| Formula | Symmetry | System | Theory | Remark | Result | experiment |
|---|---|---|---|---|---|---|
| GaTeCl | Pnnm | - | HSE06@PBE | - | calculated widest DOS gap near the Fermi level E_F 2.887 eV; calculated HOMO-LUMO gap 2.887 eV | - |
| (001)-oriented rutile VO2 surface | - | 5.7 Å slab | DFT (PBE) | - | vacuum work function 4.86 eV | VO2 (P21/c): work function 4.81 eV |
| CuP2 | P21/c | - | MACE-MPA-0+D3(BJ) (machine-learned potential) | - | volume 15.3 Å³ per atom | volume 16.14 Å³/atom (diffraction) |
| TaW2N3 | R32, no. 155 | neutral missing Ta atom (v_Ta), 24-atom cell, chemical potentials of the pure elements | r2SCAN meta-GGA | - | formation energy -0.52 eV | - |
| InGaAl4N6 | Cm, no. 8 | N-site C (C_N) (site 1 of 6), 1 of 24 replaced | HSE06@PBE | - | calculated widest DOS gap near the Fermi level E_F 2.059 eV; calculated HOMO-LUMO gap 1.319 eV; total magnetization of the cell 1 Bohr magnetons; largest atomic spin magnetic moment 0.176 Bohr magnetons | - |
| CuO | P42/mmc | - | DFT (PBEsol) | - | cell parameter a 2.905 Å; unit-cell parameter c 5.125 Å | - |
| Na3HF2 | C2/m | - | DFT-LDA | doubtful | hole effective mass (harmonic mean over directions) 2.359 m_0 | - |
| (110)-oriented TiNiCu surface | I4mm, no. 107 | 6.6 Å slab | MACE-MPA-0 (machine-learned potential) | - | specific surface energy 1.70 J/m^2 | - |
| Ga2TeS | - | sheet | DFT (PBE) | doubtful | ionization potential (IP) 5.66 eV | - |
| K3TaO8 | I-42m, no. 121 | K-site Sr (Sr_K) (4-fold site), 1 of 6 replaced | r2SCAN meta-GGA | - | total magnetization of the cell 1 Bohr magnetons; largest atomic spin magnetic moment 0.117 Bohr magnetons | - |
| (11-20)-oriented InBNSb surface | R3m, no. 160 | 7.2 Å slab | PET-MAD-S 1.6 (machine-learned potential) | - | specific surface energy 0.65 J/m^2 | - |
| Cu2ZnSnS4 | I-42m, no. 121 | neutral missing Cu atom (v_Cu), 32-atom cell, chemical potentials of the pure elements | DFT (PBEsol) | - | formation energy 0.79 eV | - |
| (001)-oriented BaFe2Se3 surface | Pnma, no. 62 | 8.9 Å slab | r2SCAN meta-GGA | not the ground state | largest atomic spin magnetic moment 3.184 Bohr magnetons | - |
| Si2CGe | P3m1, no. 156 | neutral missing Ge atom (v_Ge), 36-atom cell, chemical potentials of the pure elements | optB88-vdW | doubtful: it includes the strain energy of another functional's geometry | formation energy -1.83 eV | - |
| Cu2InGaO4 | Pnnm, no. 58 | - | DFT (PBE) | - | cell parameter a 5.548 Å; lattice constant b 11.60 Å; unit-cell parameter c 3.186 Å | - |
| ZrSe | P6_3/mmc, no. 194 | Zr-site Pb (Pb_Zr), 1 of 18 replaced | DFT (PBE) | - | DOS near E_F (about ±0.4 eV) 0.473 states/eV per atom | - |
| InGaS3 | R3c, no. 161 | - | AM05 | - | calculated widest DOS gap near the Fermi level E_F 0.376 eV; calculated HOMO-LUMO gap 0.376 eV | InGaS3 (P61): band gap 2.73 eV (imaging spectroscopic ellipsometry) |
| InBr | Cmcm, no. 63 | Br-site S (S_Br), 12.5% S doping | DFT-LDA | - | calculated widest DOS gap near the Fermi level E_F 0.273 eV; calculated HOMO-LUMO gap 0.000 eV | undoped InBr (Cmcm): band gap 2.13 eV (single crystal, 2 K, wavelength-modulated absorption) |
| rock-salt BaSe | Fm-3m | - | PET-OMat-S (machine-learned potential) | - | enthalpy of formation -2.05 eV/atom | formation enthalpy -364 kJ/mol (cubic) |
| β-FeB | Pnma | (010) surface, 8.8 Å film | PW91 | - | net spin moment 0.70 μ_B/atom | - |
| epsilon-Ti2N | P42/mnm | (100) surface, 14.9 Å film | DFT (PBE) | - | specific surface energy 2.80 J/m^2 | - |
| Mg2CdCl6 | P-31m, no. 162 | - | PBEsol+D3(BJ) | - | calculated energy band gap 4.19 eV | - |
| (110)-oriented ThGe2 surface | I4_1/amd, no. 141 | 4.3 Å slab | r2SCAN meta-GGA | - | specific surface energy 0.98 J/m^2 | - |
| HfGe2SiO8 | P2/m, no. 10 | - | SevenNet-l3i5 (machine-learned potential) | - | volume 10.0 Å³ per atom | - |
| HfZrNbN3 | Imm2 | - | r2SCAN meta-GGA | - | DOS near E_F (about ±0.4 eV) 0.321 states/eV per atom | - |
| (010)-oriented SnGe4STe4 surface | Cm, no. 8 | 6.3 Å slab | DFT-LDA | - | E_vac − E_CBM 4.52 eV | - |
| (100)-oriented TiVO4 surface | I-4m2, no. 119 | 3.8 Å slab | DFT (PBEsol) | doubtful: it includes the strain energy of another functional's geometry | specific surface energy 0.60 J/m^2 | - |
| Ba3AlNbO7 | I4mm, no. 107 | neutral Ba self-interstitial (Ba_i), 24-atom cell, chemical potentials of the pure elements | SevenNet-0 (machine-learned potential) | - | formation energy 3.59 eV | - |
| (10-10)-oriented ScAuGe surface | P6_3mc, no. 186 | 3.7 Å slab | r2SCAN meta-GGA | - | calculated energy band gap 0.00 eV | - |
| CaAl2SnO6 | R-3, no. 148 | - | DFT (PBEsol) | - | electron band mass 0.43 m_0 | - |
| YInGa2Al2N6 | Cm | - | HSEsol | - | calculated energy band gap 2.72 eV | - |
| ZnSnBr6 | R3, no. 146 | 2D form, number of layers: 1 | PBE+D3(BJ) | - | E_vac − E_CBM 5.07 eV | - |